K4P2O6·4H2O (Cc) | r²SCAN | shear modulus: 13 GPa | tensile modulus: 36 GPa
Be3ZnTe4 (P63mc, no. 186) | r²SCAN | net spin moment: 0.00 Bohr magnetons per atom
PbO (I4/mmm, no. 139) | r²SCAN | V/N: 28.4 Å³/atom; vs observed: PbO (P4/nmm): volume 19.67 Å³/atom (182 K, diffraction)
Hf2TaN2 (P4/nmm), (001) surface | r²SCAN | WF: 1.81 eV
AlOs4Ti2Sb (P4/mmm, no. 123) | r²SCAN | crystallographic density Dx: 14.14 g/cm3 | decomposition energy (negative if stable): 40 meV/atom | cohesive energy: 6.51 eV/atom
Zr2GeO6 (C2/c, no. 15), ion: Cu, by: interstitial, directions: 1 | r2SCAN (on a learned potential's structures, which DFT didn't relax again where its forces were small, with any size correction from that potential's own relaxations) | diffusion barrier of interstitial copper along the most favourable path: 0.61 eV
VTl3O4 (Imm2, no. 44) | HSEsol | E_form: -1.54 eV/atom
Ca2Ag5Bi5Ge5OHSe16F (P21/m, no. 11), (001) surface plane | r2SCAN+rVV10 | surface energy σ: 0.36 J/m²
CaLa2ZrO6 (P21/c) | HSE | calculated energy band gap: 6.16 eV
Fe3WB4 (Pm, no. 6) | r²SCAN | net spin moment: 0.86 Bohr magnetons per atom
Co5Sn11Ru3Te13 (P-1) | r²SCAN | net spin moment: 0.00 Bohr magnetons per atom
AlGaZnCdSbAsS2 (P21, no. 4) | G₀W₀@r2SCAN (with r2SCAN's spin-orbit coupling added) | calculated lowest direct G₀W₀ quasiparticle gap including SOC: 2.17 eV | lowest direct bandgap relative to the fundamental bandgap (one-shot GW with spin-orbit interaction): 0.00 eV
Y11NaC6 (P3m1, no. 156) | r²SCAN | crystallographic density Dx: 4.23 g/cm3 | decomposition energy (negative if stable): 14 meV/atom | cohesive energy: 5.50 eV/atom | density of states at the Fermi energy: 0.39 per eV per atom
IrNiCa2O6 (P21/c, no. 14) | r2SCAN+U | shear modulus: 70 GPa | tensile modulus: 184 GPa
AlZn2CuSe4 (I-42m, no. 121) | DD-r2SCANH with spin-orbit coupling | calculated energy band gap: 2.46 eV
Mn2NiCuS4 (I-42m, no. 121) | HSE | calculated Eg^dir: 0.55 eV
CuAu5In (P21/m), (101) surface | r²SCAN | WF: 4.68 eV
PaNdO4 (P4/mmm, no. 123) | r²SCAN | E_form: -3.93 eV/atom
ZrPt5Al (P4/mmm) | r²SCAN | net spin moment: 0.00 Bohr magnetons per atom
MgBiO3 (R3, no. 146) | r²SCAN | shear modulus: 59 GPa | tensile modulus: 152 GPa
CrB-type AlZr (Cmcm, no. 63), (112) surface plane | r²SCAN | WF: 3.91 eV
Bi2O3 (P23, no. 195) | HSE | calculated Eg^dir: 3.07 eV; vs observed: Bi2O3 (β, tetragonal, P-421c): band gap 2.58 eV
Ni5NaGe3 (P4/mmm, no. 123) | r²SCAN | crystallographic density Dx: 7.29 g/cm3 | decomposition energy (negative if stable): 22 meV/atom | cohesive energy: 4.24 eV/atom | density of states at the Fermi energy: 0.47 per eV per atom
AlGdO3 perovskite (Pnma, no. 62) | HSE | V/N: 10.3 Å³/atom; vs observed: volume 10.38 Å³/atom (295 K, diffraction)
Nb4LaKO12 (Amm2, no. 38) | r²SCAN | V/N: 13.8 Å³/atom
TiFe2Sr3O8 (P4/mmm, no. 123), (201) surface plane | r2SCAN+U | surface energy σ: 1.14 J/m²
Ni31MnO32 (P2/m) | r2SCAN+U | highest magnetic moment on any atom: 4.17 Bohr magnetons | saturation magnetic polarisation Js: 0.06 T | lowest energy among non-FM spin configurations, referenced to FM: -107 meV per magnetic atom
In2PdSr (Cmcm, no. 63), (010) surface plane | r²SCAN | WF: 2.62 eV
TiBa3O5 (I4/mcm, no. 140) | GGA-PBEsol | calculated energy band gap: 2.70 eV
Al14Ca12O33 (P1, no. 1) | r²SCAN | E_form: -3.30 eV/atom; vs observed: Al14Ca12O33 (I-43d): formation enthalpy -19414 kJ/mol, or -3.4104 eV/atom (298 K)
ScKO2 (Pna21, no. 33) | r²SCAN | shear modulus: 20 GPa | tensile modulus: 53 GPa
HfMgN2 (I41/amd, no. 141), H interstitial (H_i) | r²SCAN (remark: in a cell of 24 atoms) | V(host + one H atom) − V(host): 1.9 Å3